Computed values

Compound	Space group	Case	experimental value	Functional	Remark	Result
rock-salt BaS	Fm-3m	-	-	DFT (PBE)	-	VRH Poisson's ratio 0.256; polycrystalline longitudinal sound velocity 4.192 km/s; S-wave velocity of the polycrystalline material 2.401 km/s; Debye temperature from elastic constants 247.1 K
L12 Ag3In	-	at 5 GPa	Ag3In (Pm-3m) at ambient pressure: volume 17.79 Å³/atom (diffraction)	DFT (PBEsol)	-	average volume per atom 17 A^3/atom
Sr2NH	R-3m	-	-	HSE06@PBE	-	theoretical smallest direct gap 2.961 eV
GaN (gallium nitride)	-	-	band gap 3.39 eV (2H, direct)	PBE0	-	theoretical electronic band gap 3.9 eV
ScAlGaN3	P3m1	-	-	DFT (PBEsol)	-	ΔE_f -1.2 eV atom⁻¹
TaCu2Ga	No. 225	-	-	DFT (PBEsol)	-	bulk elastic modulus 176 GPa
ReSTe	F-43m	-	-	DFT (PBEsol)	-	bulk elastic modulus 81 GPa
Li (lithium)	No. 229	started as I-43d	-	WC	-	electronic DOS in a window of about ±0.4 eV centered on the Fermi energy 0.471 states/eV per atom; energy relative to the body-centred cubic (bcc) structure 0.00 meV per atom
TaNbN2	P-3m1	-	-	DFT (PBEsol)	-	ΔE_f -1.3 eV atom⁻¹
ZrVC2	No. 166	-	-	r2SCAN meta-GGA	-	electronic DOS in a window of about ±0.2 eV centered on the Fermi energy 0.435 states/eV per atom; average electron speed at the Fermi level 4.137 10⁵ m/s; polarization-averaged intraband plasma energy 4.561 eV; unscreened plasma energy in the basal plane 4.252 eV; c-axis Drude plasma frequency 5.124 eV; orientation-averaged ρλ product 11.28 10⁻¹⁶ Ω m²
cubic zinc sulfide	-	at 1.5 GPa	ZnS (cubic, F-43m) at ambient pressure: electron mass 0.34 m_e	WC	-	electron effective mass 0.17 m_0
LaCd2Ge2	No. 164	-	-	WC	-	electronic DOS in a window of about ±0.2 eV centered on the Fermi energy 0.478 states/eV per atom
Ba3SrN2Br2	No. 6	-	-	DFT (PBEsol)	doubtful	ε_∞ (isotropic average) 5.534; static refractive index n(0) averaged over directions 2.352
CaZn2Sb2	No. 164	-1.5% biaxial strain in the (0001) plane	-	r2SCAN meta-GGA	-	energy relative to the unstrained structure 4.430 meV per atom; mean in-plane stress (negative in compression) -1.913 GPa
trogtalite (cobalt diselenide)	-	-	a = 5.859 Å, density 7.09 g/cm³ (trogtalite, pyrite type, cubic)	DFT (PBEsol)	-	a-axis lattice constant 5.732 Å; mass per unit volume 7.649 g/cm³; average nearest-neighbor distance 2.370 Å
ordered W0.6Mo0.4	No. 139	-	-	DFT (PBE)	-	electronic DOS in a window of about ±0.2 eV centered on the Fermi energy 0.504 states/eV per atom